According to GW (G₀W₀@r2SCAN), Mg3Zn3Se5Te (space group P3m1, trigonal) has a theoretical E_g of 2.1 eV.
At the RPA@r2SCAN level, AgNCO (space group Cmcm, orthorhombic) shows a formation energy of 0.5 eV per atom.
According to GGA-PBEsol, BaTa2O6 (space group C2/m) has a Debye temperature Θ_D from the average sound velocity of 333.4 K.
At the RPA@r2SCAN level, WZrN2 (space group P-6m2, hexagonal) shows a formation energy of -0.7 eV per atom.
According to PET-OMat-S (machine-learned potential), In4AlGa2P7 (space group Imm2, orthorhombic) has a longitudinal sound velocity v_l (polycrystalline) of 5.259 km s⁻¹, a transverse elastic wave velocity in the polycrystal of 2.993 km s⁻¹ and a Debye temperature Θ_D from the average sound velocity of 344.1 K.
At the optPBE-vdW level, Cd2Mg3STe4 (space group R3m) shows a m_h* (harmonic average over directions) of 0.360 mₑ.
At the rVV10 level, Nb2S (space group P4/nmm, tetragonal) (uniaxial strain ∥ [110]: +2%) shows a wavenumber of the lowest-lying optical phonon at the Brillouin zone centre (negative if imaginary) of 60.56 cm^-1.
According to r2SCAN+SOC, MgCa2Sr2Ba (space group I-4m2, tetragonal) has a mean atomic volume of 47 Å³ per atom.
At the r²SCAN level, Al4GaPSb4 (space group R3m, rhombohedral) (+2% biaxial strain parallel to (0001)) shows a mean atomic volume of 28 Å³ per atom.
According to GGA-PBEsol, Zn4HgTe5 (space group I-4, tetragonal) has a crystallographic density D_x of 6.286 g/cm^3, a mean nearest-neighbor separation of 2.646 Å, an a-axis length of 9.718 Å, a c lattice constant of 6.155 Å and an average distance from Te to its 4 nearest neighbors of 2.665 Å.
According to GFN1-xTB (tight binding), Al5P2As3 (space group I-4m2, tetragonal) has a bulk modulus of 69 GPa.
According to r²SCAN, Y2C electride (space group R-3m) (+1.6% biaxial strain in the (0001) plane, other dimensions held) (remark: without LO-TO splitting) has an ω_max(Γ) of 381 cm^-1.
According to sX-LDA, CuCaN (space group P4_2/mmc, tetragonal) has a theoretical min. direct gap of 1.743 eV.
According to rVV10, AgCa4As (space group P2/m, monoclinic) has a crystallographic density D_x of 2.784 g/cm^3, a mean nearest-neighbor separation of 2.945 Å, an a-axis length of 7.072 Å, a b-axis length of 4.280 Å, a c lattice constant of 7.160 Å and a β (conventional cell) of 109.2 deg.
At the HSE level, In2WSbO8 (space group Cmmm, orthorhombic) shows a mean atomic volume of 12 Å³ per atom.
According to r²SCAN, SnNa2GeTe4 (space group Fmm2, orthorhombic) (remark: without LO-TO splitting) has an ω_max(Γ) of 223 cm^-1.
At the PET-OMAD-S (machine-learned potential) level, Au2Y (space group I4/mmm, tetragonal) shows a bulk modulus of 107 GPa.
According to MACE-MPA-0 (machine-learned potential), AuNa4HCl2 (space group P2/m, monoclinic) has a mean atomic volume of 23 Å³ per atom.
According to HSE, GeNb2SiSb2 (space group P-4m2, tetragonal) has an electronic density of states near the Fermi level (within about 0.2 eV) of 0.155 states/eV per atom.
At the r²SCAN level, Na2YBiTe4 (space group P2/m) (-2% biaxial strain in the (100) plane) shows an a-axis length of 7.831 Å, a b-axis length of 4.366 Å, a c lattice constant of 7.791 Å, a crystallographic density D_x of 5.601 g/cm^3, a mean nearest-neighbor separation of 3.128 Å and a shortest Na–X distance (X in the first shell) of 3.191 Å.
At the PET-MAD-S 1.6 (machine-learned potential) level, AgPt4La (space group F-43m, cubic) shows a longitudinal sound velocity v_l (polycrystalline) of 3.788 km s⁻¹, a transverse elastic wave velocity in the polycrystal of 1.883 km s⁻¹ and a Debye temperature Θ_D from the average sound velocity of 237.2 K.
At the LDA level, Zn3Hg2S5 (space group R3m, rhombohedral) shows a formation energy of -0.6 eV per atom.
According to AM05, AlNiCuHf (space group P6_3mc, hexagonal) has a theoretical E_g of 0.0 eV.
At the DD-RSH-CAM level, In4SiO8 (space group C2/m, monoclinic) shows a theoretical min. direct gap of 4.347 eV.
According to HSE, SrMgAu2 (space group P4/mmm) has a mean atomic volume of 23 Å³ per atom.
At the HISS level, MgNiGa (space group I4mm) shows a Debye temperature Θ_D from the average sound velocity of 417.8 K.
At the GGA-PBEsol level, NaKS (space group P6_3/mmc, hexagonal) (remark: doubtful; without LO-TO splitting) shows an ω_max(Γ) of 250 cm^-1.
According to HSE, WNbVC3 (space group I4mm, tetragonal) (uniaxial strain ∥ [100]: +1%) has a mean atomic volume of 10 Å³ per atom.
According to HSE, W3Mo (space group Immm, orthorhombic) (+1% biaxial strain parallel to (010)) has a theoretical E_g of 0.0 eV.
According to HSE, In2AuPd2 (space group P3m1, trigonal) has an electronic density of states near the Fermi level (within about 0.2 eV) of 0.342 states/eV per atom.
According to GGA-PBEsol, Ti2NbPd (space group Fm-3m) has a wavenumber of the lowest-lying optical phonon at the Brillouin zone centre (negative if imaginary) of 184.8 cm^-1 and an electronic MFP λ_e (T = 300 K) of 3.002 nm.
According to PET-MAD-S 1.6+D3(BJ) (machine-learned potential), rocksalt cadmium(II) sulfide (space group Fm-3m, cubic) (uniaxial strain ∥ [110]: -0.5%) has a mean atomic volume of 20 Å³ per atom. In experiments on unstrained CdS (F-43m), the volume is 24.81 Å³/atom (diffraction).